DFT results

Eu6Pt13Al4 (Im-3m) was studied in PBE+U, where its max. atomic spin moment m_s equals 6.690 μB.

Within PBE+U, PVO4 (Cmmm) is found to have a max. atomic spin moment m_s of 1.724 μB. As measured, PVO4 (Cmcm) has an ordered moment of 0.8 μB (for V, at 2 K, by neutron diffraction, on a powder).

Within B3LYP, Cs2MnNiI6 (P-3m1) (-3.6% uniaxial strain along [1-100]) is found to have a max. atomic spin moment m_s of 4.450 μB.

MoV3O8 (C2/m) was studied in HSE06 hybrid DFT, where its max. atomic spin moment m_s equals 1.366 μB.

CaCo2Si4O12 (C2) was studied in DFT (PBEsol) (remark: doubtful: differences from other cells or methods may come from unequal k-meshes, smearings or other settings), where its max. atomic spin moment m_s equals 2.842 μB.

Na2VMo2O8 (P-1) was studied in r2SCAN meta-GGA, where its max. atomic spin moment m_s equals 2.480 μB.

Within DFT (PBE), NaTiSi2O6 (C2/c) is found to have a max. atomic spin moment m_s of 0.837 μB.

LaMn3B4O12 (R32) was studied in PBE+U, where its max. atomic spin moment m_s equals 4.120 μB.

Within DFT (PBEsol), MnPt2CoB2 (Cm) (remark: doubtful) is found to have a max. atomic spin moment m_s of 2.844 μB.

spinel cobalt gallate (+2% uniaxial strain along [110]) was studied in DFT (PBEsol), where its max. atomic spin moment m_s equals 2.448 μB.

Within DFT-LDA, BaSrFeBiO6 (F-43m) (+3.6% biaxial strain in the (001) plane) (remark: not the ground state) is found to have a max. atomic spin moment m_s of 2.526 μB.

MnPS3 (C2/m) (+2.25% uniaxial strain along [010]) was studied in r2SCAN+rVV10, where its max. atomic spin moment m_s equals 4.386 μB, its strain energy per atom equals 3.048 meV/atom and its uniaxial normal stress (compression negative) equals 2.115 GPa. When unstrained MnPS3 (monoclinic layered, antiferromagnetic, C2/m) is measured, the ordered moment is 4.43 μB (for Mn, neutron powder diffraction).

Within r2SCAN meta-GGA, FeCo2Ga (Cmmm) is found to have a max. atomic spin moment m_s of 2.988 μB.

Within DFT (PBEsol), CrMoN2 (P3m1) (remark: doubtful) is found to have a max. atomic spin moment m_s of 1.595 μB.

Within PBE+U, Mn2TiV2O8 (P2_1/c) is found to have a max. atomic spin moment m_s of 4.540 μB.

Within PBE+U, Co2HfO5 (Cmcm) is found to have a max. atomic spin moment m_s of 3.080 μB.

Within PBE+U, YBiMn2O6 (R3) is found to have a max. atomic spin moment m_s of 4.560 μB.

CoPbH3 (Cmcm) was studied in DFT-LDA (remark: doubtful), where its max. atomic spin moment m_s equals 0.000 μB.

Within DFT (PBEsol), copper chromium disulfide (R-3m) is found to have a max. atomic spin moment m_s of 2.810 μB. Experimentally, CuCrS2 (R3m) has an ordered moment of 2.37 μB (for Cr, by neutron diffraction).

CdMnO3 (I4/mcm) was studied in DFT (PBE), where its max. atomic spin moment m_s equals 2.591 μB.

KBa2Ni3O6 (Fmmm) was studied in r2SCAN meta-GGA, where its max. atomic spin moment m_s equals 0.380 μB.

Li8VO6 (R-3) was studied in r2SCAN meta-GGA, where its max. atomic spin moment m_s equals 0.998 μB.

Within vdW-DF-C09, CrTaO4 (I41md) (+2.4% biaxial strain in the (110) plane) is found to have a max. atomic spin moment m_s of 2.704 μB.

TiTa2Ni3 (P-3) was studied in DFT (PBE), where its max. atomic spin moment m_s equals 0.000 μB.

Within optB88-vdW, MnZnS2 (P-3m1) (on the lattice of MnZnSe2) is found to have a max. atomic spin moment m_s of 4.565 μB.

NaMnVF6 (P4_2nm) (+0.5% biaxial strain in the (001) plane) was studied in r2SCAN meta-GGA, where its max. atomic spin moment m_s equals 4.604 μB, its strain energy per atom equals 0.116 meV/atom and its ⟨σ_∥⟩ (tension positive) equals 0.613 GPa.

Within DFT (PBEsol), a sheet of NdLaBr4 (+6% biaxial strain in its plane) is found to have a max. atomic spin moment m_s of 3.466 μB, a strain energy per atom of 60.67 meV/atom and a mean in-plane 2D stress (positive = tensile) of 3.297 N/m.

Within rev-vdW-DF2, Bi2FeAlO6 (Pmm2) (+2% biaxial strain in the (001) plane) (remark: not the ground state) is found to have a max. atomic spin moment m_s of 3.907 μB, a strain energy per atom of 7.303 meV/atom and a ⟨σ_∥⟩ (tension positive) of 4.566 GPa.

TlCoTiO4 (Pnma) was studied in PBE+U, where its max. atomic spin moment m_s equals 2.740 μB.

Within r2SCAN meta-GGA, FeGe2V2O8 (P2_1/c) is found to have a max. atomic spin moment m_s of 3.690 μB.

Within DFT (PBE), Ta3Cr2AlB5 (P6_3/mmc) is found to have a max. atomic spin moment m_s of 0.000 μB.

Rb2CrVF10 (Pmc2_1) was studied in PBE+U, where its max. atomic spin moment m_s equals 2.020 μB.